DFT results

r²SCAN predicts that Al9N7O3 (space group R3m) has a ΔH_f of -2.0 eV per atom.
r²SCAN predicts that the hafnium zirconium boride Hf2Zr3B10 (space group P6/mmm) has a ΔH_f of -1.1 eV per atom.
r2SCAN+rVV10 gives CaGeN2 (space group R-3m) a ΔH_f of -0.6 eV per atom.
r2SCAN+U gives the lead copper tungsten oxide PbCu2WO6 (space group Pbca) a ΔH_f of -1.5 eV per atom.
HSE predicts that the strontium magnesium nitride SrMg2N2 (space group P63/mmc) has a ΔH_f of -0.7 eV per atom.
r2SCAN+rVV10 predicts that the potassium niobium oxide KNbO2 (space group P63/mmc) has a ΔH_f of -2.4 eV per atom.
r2SCAN+U predicts that InMoO4 (space group Cmmm) has a ΔH_f of -2.0 eV per atom.
r²SCAN gives the titanium vanadium nitride Ti4VN3 (space group C2/m) a ΔH_f of -1.5 eV per atom.
r²SCAN gives fluorite-type niobium dihydride (space group Fm-3m) a ΔH_f of -0.3 eV per atom.
r2SCANh predicts that the zinc gallium tin phosphide ZnGa2SnP4 (space group I-4) has a ΔH_f of -0.4 eV per atom.
r²SCAN predicts that Sc2BeBSe (space group P-6m2) has a ΔH_f of -1.0 eV per atom.
r²SCAN predicts that BaCsO20Rb5Si8 (space group P1) has a ΔH_f of -2.8 eV per atom.
r²SCAN gives GdAlSiO (space group R-3m) a ΔH_f of -1.7 eV per atom.
r²SCAN predicts that Ge2NiO6 (space group P42/mnm) has a ΔH_f of -1.5 eV per atom.
r²SCAN predicts that the cesium gallium antimonide Cs3GaSb2 (space group Immm) has a ΔH_f of -0.6 eV per atom.
r2SCAN+rVV10 gives the Co-Ni-Be compound CoNi2Be3 (space group P-3m1) a ΔH_f of -0.4 eV per atom.
r²SCAN gives NaCl-type magnesium selenide a ΔH_f of -1.5 eV per atom. In experiments on it, the formation enthalpy is -293 kJ/mol (powder, tabulated experimental enthalpy).
r²SCAN gives IrPt2Se5Te (space group Pnma) a ΔH_f of -0.4 eV per atom.
r2SCAN+U gives Ag2FeMnNi4O24P6Pd2 (space group C2) a ΔH_f of -1.9 eV per atom.
GGA-PBEsol gives the Mo-Co compound Mo2Co (space group I4/mcm) a ΔH_f of 0.0 eV per atom.
r2SCAN+rVV10 gives the yttrium bismuth telluride Y3Bi2Te3 (space group P4/nmm) a ΔH_f of -1.3 eV per atom.
r²SCAN gives MgO4SiZn (space group Imma) a ΔH_f of -2.6 eV per atom.
r²SCAN gives the scandium gallium oxide ScGaO3 (space group I-4m2) a ΔH_f of -2.9 eV per atom.
r²SCAN gives Ga2GeN4Zn (space group P-42m) a ΔH_f of -0.5 eV per atom.
r²SCAN predicts that the Co-Ni-Pt-Cu compound Co3Ni2Pt3Cu (space group C2) has a ΔH_f of -0.1 eV per atom.
r²SCAN gives Hf3B4Se (space group P-6m2) a ΔH_f of -1.1 eV per atom.
r2SCAN+rVV10 gives the cesium cadmium telluride Cs2Cd3Te4 (space group P2/c) a ΔH_f of -0.9 eV per atom.
r²SCAN gives Al3BO6 (space group Pnma) a ΔH_f of -3.1 eV per atom.
r²SCAN gives BeO6SiW (space group P312) a ΔH_f of -2.5 eV per atom.
r2SCAN+rVV10 gives the Rh-Cd-Bi compound RhCdBi (space group F-43m) a ΔH_f of -0.1 eV per atom.
r2SCAN+rVV10 predicts that Cs2GeHgSe4 (space group C2/c) has a ΔH_f of -0.9 eV per atom.
r²SCAN gives Ba3SiO (space group P63/m) a ΔH_f of -1.4 eV per atom.